DFT results

With LDA, we obtain for SrO (strontium monoxide) [P6₃/mmc, #194] a C44 of 45.35 GPa, a Voigt-Reuss-Hill Poisson ratio ν_VRH of 0.277, a longitudinal acoustic velocity (polycrystalline average) of 5.645 km/s, a polycrystalline transverse sound velocity of 3.137 km/s and an elastic Debye temperature θD of 412.1 K. Experiment gives SrO (Fm-3m) a Poisson's ratio of 0.235 (isotropic average of measured elastic constants). Experiment gives SrO (rock salt, Fm-3m) a longitudinal speed of sound of 5.77 km/s (polycrystal), a transverse speed of sound of 3.43 km/s (polycrystal) and a Debye temperature of 438.5 K (296 K, from elastic constants, Hill average of single-crystal elastic constants, ultrasonic pulse).

Calculations on wurtzite magnesium monoxide [P6₃mc, #186] with HSE06 yield a C44 of 64.67 GPa, a Voigt-Reuss-Hill Poisson ratio ν_VRH of 0.320, a longitudinal acoustic velocity (polycrystalline average) of 8.169 km/s, a polycrystalline transverse sound velocity of 4.200 km/s and an elastic Debye temperature θD of 615.2 K. As measured, MgO (Fm-3m) has a Debye temperature of 946 K (limit as T approaches 0 K). As measured, MgO (periclase, Fm-3m) has a transverse speed of sound of 6.01 km/s. As measured, MgO (phase not stated) has a Poisson's ratio of 0.18 (zero pressure). As measured, MgO (rock salt, Fm-3m) has a longitudinal speed of sound of 9.696 km/s (293 K, Hill average of single-crystal constants, resonance).

Calculations on Ni₃Ru₂Ca [P6/mmm, #191] with SevenNet-0 (machine-learned potential) yield a C44 of 52.80 GPa, a maximum zone-centre vibrational frequency of the computational cell of 322.9 cm⁻¹, a Voigt-Reuss-Hill Poisson ratio ν_VRH of 0.347, a longitudinal acoustic velocity (polycrystalline average) of 4.955 km/s, a polycrystalline transverse sound velocity of 2.400 km/s and an elastic Debye temperature θD of 326.5 K.

Calculations on CdHgSSe [R3m, #160] with MACE-MPA-0 (machine-learned potential) yield a C44 of 11.10 GPa, a maximum zone-centre vibrational frequency of the computational cell of 254.4 cm⁻¹, a Voigt-Reuss-Hill Poisson ratio ν_VRH of 0.363, a longitudinal acoustic velocity (polycrystalline average) of 3.145 km/s, a polycrystalline transverse sound velocity of 1.460 km/s and an elastic Debye temperature θD of 160.0 K.

Calculations on FrKAu2Te2 [P-3m1] with r2SCAN yield a C44 of 11.77 GPa, a Voigt-Reuss-Hill Poisson ratio ν_VRH of 0.300, a longitudinal acoustic velocity (polycrystalline average) of 2.617 km/s, a polycrystalline transverse sound velocity of 1.397 km/s and an elastic Debye temperature θD of 142.5 K.

Calculations on Bi₂Hf [P4/nmm, #129] with PET-MAD-S 1.6 (machine-learned potential) yield a C44 of 11.53 GPa, a Voigt-Reuss-Hill Poisson ratio ν_VRH of 0.364, a longitudinal acoustic velocity (polycrystalline average) of 3.075 km/s, a polycrystalline transverse sound velocity of 1.421 km/s and an elastic Debye temperature θD of 158.8 K.

Calculations on MgNbCo2 [Fm-3m] with r2SCAN yield a C44 of 99.57 GPa, a highest spin magnetic moment among all atomic sites of 0.905 μ_B, a Voigt-Reuss-Hill Poisson ratio ν_VRH of 0.265, a longitudinal acoustic velocity (polycrystalline average) of 6.188 km/s, a polycrystalline transverse sound velocity of 3.498 km/s and an elastic Debye temperature θD of 484.5 K.

With SevenNet-0 (machine-learned potential), we obtain for Cu₃SrSi [P4/nmm, #129] a C44 of 35.06 GPa, a maximum zone-centre vibrational frequency of the computational cell of 320.2 cm⁻¹, a Voigt-Reuss-Hill Poisson ratio ν_VRH of 0.325, a longitudinal acoustic velocity (polycrystalline average) of 4.429 km/s, a polycrystalline transverse sound velocity of 2.256 km/s and an elastic Debye temperature θD of 289.0 K.

Calculations on RuFeV₂Ta₄ [P4/mmm, #123] (SL with (m, n) = (1, 1)) with PET-OMat-S (machine-learned potential) yield a C44 of 76.01 GPa, a Voigt-Reuss-Hill Poisson ratio ν_VRH of 0.332, a longitudinal acoustic velocity (polycrystalline average) of 4.864 km/s, a polycrystalline transverse sound velocity of 2.439 km/s and an elastic Debye temperature θD of 327.0 K.

Calculations on Pb₂H₂O₂ClBr [P3m1, #156] with MACE-MPA-0 (machine-learned potential) yield a C44 of 10.17 GPa, a maximum zone-centre vibrational frequency of the computational cell of 3654 cm⁻¹, a Voigt-Reuss-Hill Poisson ratio ν_VRH of 0.360, a longitudinal acoustic velocity (polycrystalline average) of 3.057 km/s, a polycrystalline transverse sound velocity of 1.427 km/s and an elastic Debye temperature θD of 175.1 K.

With PET-OMat-S (machine-learned potential), we obtain for RuTaSi [P6̄m2, #187] a C44 of 55.91 GPa, a maximum zone-centre vibrational frequency of the computational cell of 361.7 cm⁻¹, a Voigt-Reuss-Hill Poisson ratio ν_VRH of 0.352, a longitudinal acoustic velocity (polycrystalline average) of 5.282 km/s, a polycrystalline transverse sound velocity of 2.523 km/s and an elastic Debye temperature θD of 342.9 K. Experiment gives RuTaSi (orthorhombic TiFeSi type, Ima2) a Debye temperature of 296 K (ceramic, calorimetric, low-temperature specific heat).

Calculations on Zn₄Au₆NbTa [P4/mmm, #123] (SL with (m, n) = (1, 1)) with MACE-MPA-0 (machine-learned potential) yield a C44 of 57.45 GPa, a Voigt-Reuss-Hill Poisson ratio ν_VRH of 0.385, a longitudinal acoustic velocity (polycrystalline average) of 3.520 km/s, a polycrystalline transverse sound velocity of 1.524 km/s and an elastic Debye temperature θD of 201.1 K.